DFT results

formula  symmetry  case  functional  result  measured
Ga3AlAs3Sb  R3m  -2.4% biaxial strain in the (0001) plane  HSE06  strain normal to the (0001) plane 1.208 %  -
Nb11Ta  Cmmm  at 6 GPa  GFN1-xTB (tight binding)  volume 18.0 Å³ per atom  -
Sn4GeSe5  I4  -  PBEsol  theoretical band gap 0.50 eV  -
calcium tantalum zirconium oxide Ca2TaZrO6  R3  -  PBEsol  density of states within about 0.2 eV of the Fermi level 0.292 states/eV per atom  -
iron cobalt nitride Fe3CoN4  P-43m  +0.5% biaxial strain in the (001) plane  OFR2  density of states within about 0.2 eV of the Fermi level 0.475 states/eV per atom; energy relative to the unstrained cell 0.383 meV/atom; mean in-plane stress, positive in tension 1.447 GPa  -
CaTeF6  C2/m  -  HSE06  theoretical smallest direct gap 5.765 eV; median energy of the optical transitions 10.30 eV  -
intermetallic Cu7Al  Fm-3m  -  SG4  density of states within about 0.2 eV of the Fermi level 0.251 states/eV per atom  -
intermetallic Cu5Al7  Amm2  -  HSE06  theoretical band gap 0.00 eV  -
C4H4GaI3N2  P-1  at 4 GPa  r2SCAN+D3(BJ)  volume 15.8 Å³ per atom  C4H4GaI3N2 (P-1) at ambient pressure: volume 19.56 Å³/atom (123 K, diffraction)
LaY3Ag2  P4/mmm  +2.4% uniaxial strain along [110]  HSE06  theoretical band gap 0.00 eV  -
holmium cobalt carbide HoCoC  P4_2/mmc  at 2.5 GPa  PBEsol  volume 14.2 Å³ per atom  -
LaCuGeI  R-3m  -  r2SCAN+D3(BJ)  energy of formation -0.95 eV per atom  -